Within r2SCAN, the (0001) surface of La3Y2 (space group R-3m) (14.6 Å film) is found to have a mean distance to the nearest neighbour of 3.587 Å, a distance between the film's outermost nuclei of 11.69 Å and a shortest distance between two atoms of 3.566 Å. Within PBEsol, AcLaTl2Te2Se2 (space group P2/m) is found to have an energy of formation of -1.20 eV/atom. tetragonal Ag$_{4}$CuAuV$_{2}$Te$_{8}$ (space group No. 119) was studied in PET-OMat-S (machine-learned potential), where its volume equals 32.3 Å³/atom. tetragonal EuNiGe$_{3}$ (space group No. 107) was studied in HSE06, where its net moment equals 1.39 μB/atom. Experiment gives it a saturation moment per atom of 1.4 μB (BaNiSn3-type tetragonal, single crystal, in a saturating field, 1.8 K, single-crystal magnetisation). Within PBEsol, a neutral Ca vacancy (18-fold site) in CaPt5Sb (space group P-1) (42-atom cell, from the pure elements) is found to have a defect formation energy of 4.36 eV. orthorhombic Cs$_{2}$AgCuO$_{4}$(010) (space group No. 38) (13.0-Å-thick slab) was studied in HSE06, where its calculated band gap equals 2.58 eV. Within LDA, TaPt8 (space group I4/mmm) is found to have a density of states within about 0.4 eV of the Fermi level of 0.786 states/eV per atom. Neutral $\mathrm{V_{Ge}}$ in tetragonal Pd$_{5}$InGe (space group No. 123) (28-atom supercell) was studied in r2SCAN, where its density of states within about 0.4 eV of the Fermi level equals 0.478 states/eV per atom. A neutral Mo-on-Pt antisite in NbMo2Pt (space group P42/mmc) (32-atom cell) was studied in HSE06, where its density of states within about 0.4 eV of the Fermi level equals 0.802 states/eV per atom. Within r2SCAN, monoclinic Hf$_{3}$AuGa$_{3}$(100) (space group No. 12) (9.6-Å-thick slab) is found to have a surface energy of 1.80 J/m2. Within PBEsol, monoclinic GaAlP$_{2}$(001) (space group No. 11) (19.3-Å-thick slab) is found to have an electron affinity of 4.07 eV. orthorhombic CaCrO$_{4}$ (space group No. 74) was studied in HSE06, where its lattice constant a equals 5.718 Å, its lattice constant b equals 7.585 Å, its lattice constant c equals 7.885 Å, its density equals 3.032 g/cm³, its mean distance to the nearest neighbour equals 1.753 Å and its mean distance from Ca to its 6 nearest neighbours equals 2.399 Å. In experiments on CaCrO4 (I41/amd), the density is 3.12 g/cm³. Within HSE06, tetragonal NiCu$_{6}$Zn (space group No. 123) is found to have a density of states within about 0.4 eV of the Fermi level of 0.243 states/eV per atom. Within vdW-DF3-opt2, rhombohedral MgPbF$_{6}$(11$\bar{2}$0) (space group No. 148) (13.3-Å-thick slab) (remark: doubtful: it includes the strain energy of another functional's geometry) is found to have a surface energy of 0.73 J/m2. hexagonal BaGa(11$\bar{2}$0) (space group No. 194) (16.8-Å-thick slab) was studied in PBEsol (remark: doubtful), where its density of states within about 0.2 eV of the Fermi level equals 1.043 states/eV per atom. Within rVV10, $\mathrm{Sb_{Se}}$ (next to 3 Hf) in monoclinic Hf$_{3}$TiSe$_{6}$Te$_{2}$ (space group No. 10) (site fraction 1/24) is found to have a substitution energy of 2.25 eV.